{"formula": "ZrTi2Ni4Si4", "sg": "Immm", "xc": "PET-OMat-S (machine-learned potential)", "transverse speed of sound in a polycrystal [km/s]": 3.999, "elastic Debye temperature [K]": 557.1}
{"formula": "Mn2AlO6", "case": "(10-10)-oriented film, about 8 Å thick (on the ordered crystal's own axes), with Fe for the outermost Mn", "xc": "HSE", "largest spin moment on one atom [μB]": 2.630}
{"formula": "MgFe2O4 (magnesium ferrite)", "sg": "No. 10", "case": "Ru incorporated on the Fe sublattice, 1 in 8", "xc": "revPBE0", "remark": "doubtful", "calculated widest gap near the Fermi level [eV]": 2.751, "calculated gap between filled and empty levels [eV]": 2.751}
{"formula": "Mg4RhCu", "sg": "No. 97", "xc": "PET-MAD-S 1.6 (machine-learned potential)", "bulk modulus [GPa]": 63}
{"formula": "CoSb2O3Br2", "case": "S incorporated on the O sublattice (site 2 of 2) in a sheet, 1 in 12", "xc": "r²SCAN+rVV10", "remark": "not the ground state", "net spin moment of the cell [μB]": 12, "largest spin moment on one atom [μB]": 2.539}
{"formula": "Rb2VCl3F", "sg": "No. 71", "case": "(100) surface plane, 4.2 Å film", "xc": "MACE-MPA-0 (machine-learned potential)", "remark": "not the ground state", "surface energy [J/m²]": 0.18}
{"formula": "Cu2Te (dicopper telluride)", "sg": "No. 63", "case": "2D sheet, 1 layer", "xc": "HSE06+D3(BJ)", "remark": "doubtful", "work function [eV]": 4.41}
{"formula": "Ga5BAs6", "sg": "Cm", "case": "neutral Ga vacancy (site 4 of 5), 72-atom cell", "xc": "HSE", "calculated widest gap near the Fermi level [eV]": 0.665, "calculated gap between filled and empty levels [eV]": 0.000}
{"formula": "Ba5Ag2Sn", "sg": "No. 69", "case": "neutral Ag interstitial, 32-atom cell, from the pure elements", "xc": "WC", "remark": "doubtful: it includes the strain energy of another functional's geometry", "formation energy [eV]": 0.48}
{"formula": "Ca4Ag2Ga", "sg": "R-3m", "case": "(10-11) surface, 8.8 Å film", "xc": "r²SCAN+rVV10", "surface energy [J/m²]": 0.80}
{"formula": "ordered NbAs0.25P0.75", "sg": "No. 8", "case": "neutral As antisite on the P site (site 5 of 6), 32-atom cell", "xc": "r²SCAN", "mean outward shift of the defect site's first shell of neighbours [Å]": 0.042, "largest shift of a host atom [Å]": 0.044}
{"formula": "TiPtAu7", "sg": "No. 44", "xc": "HISS", "density of states within about 0.4 eV of the Fermi level [states/eV per atom]": 0.415}
{"formula": "VZnGa2", "case": "(100) film, about 9 Å thick", "xc": "r²SCAN", "density of states within about 0.2 eV of the Fermi level [states/eV per atom]": 0.458, "spin polarisation near the Fermi level [%]": -38.64, "largest spin moment on one atom [μB]": 2.328}
{"formula": "Pd5CuAs", "sg": "No. 123", "case": "Ge incorporated on the As sublattice, 1 in 4", "xc": "r²SCAN+D3(BJ)-ATM", "density of states within about 0.4 eV of the Fermi level [states/eV per atom]": 0.568}
{"formula": "ordered Hf0.25Zr0.75S0.25Te1.75", "sg": "No. 156", "case": "Y incorporated on the Hf sublattice, 1 in 4", "xc": "r²SCAN+D3(BJ)", "lattice constant a [Å]": 3.957, "lattice constant c [Å]": 26.49, "mean distance from the doped site to its 6 nearest neighbours [Å]": 2.983, "change in volume per atom [%]": 0.454}
{"formula": "ordered Na0.5Li0.5TaS2", "sg": "No. 164", "xc": "GGA-PBEsol", "electron effective mass [electron masses]": 0.50}
{"formula": "InAl4PSb4", "sg": "I-4", "case": "(100) surface, 14.4 Å film", "xc": "GGA-PBEsol", "ionization energy [eV]": 4.95}
{"formula": "Sc6As5Se", "sg": "No. 12", "xc": "GGA-PBEsol", "bulk modulus [GPa]": 93}
{"formula": "hexagonal dilithium peroxide", "sg": "No. 194", "case": "Pb incorporated on the Li sublattice (site 1 of 2), 1 in 36", "measured": "undoped LiO (P63/mmc): optical gap = 3.0 eV (powder, 295 K, UV/Vis diffuse reflectance)", "xc": "HSE", "calculated widest gap near the Fermi level [eV]": 2.553, "net spin moment of the cell [μB]": 1, "largest spin moment on one atom [μB]": 0.085}
{"formula": "In2Bi2Se5", "sg": "P-3m1", "case": "Pb substituting for In, 1 in 14", "xc": "PBEsol+D3", "calculated gap between filled and empty levels [eV]": 0.000}
{"formula": "ordered Mg0.4Cd0.4Zn0.2S", "sg": "No. 8", "case": "(010) surface plane, 6.0 Å film", "xc": "PBEsol+D3", "remark": "doubtful: it includes the strain energy of another functional's geometry", "surface energy [J/m²]": 0.79}
{"formula": "TiTa4Mn5", "sg": "P4/mmm", "case": "(110) surface, 4.3 Å film", "xc": "PBEsol+DMFT", "largest lasting moment of a d shell in the paramagnet [μB]": 1.197, "largest instantaneous moment of a d shell [μB]": 2.292, "mass enhancement of the quasiparticles": 1.774}
{"formula": "Hf2Ti4In2C", "sg": "No. 139", "case": "(101) surface plane, 4.9 Å film", "xc": "HSE", "remark": "doubtful: it includes the strain energy of another functional's geometry", "surface energy [J/m²]": 1.70}
{"formula": "ordered Sc0.5In0.5N", "sg": "No. 156", "case": "Ge incorporated on the Sc sublattice (site 1 of 3), 1 in 9", "xc": "r²SCAN", "calculated widest gap near the Fermi level [eV]": 0.953, "calculated gap between filled and empty levels [eV]": 0.000}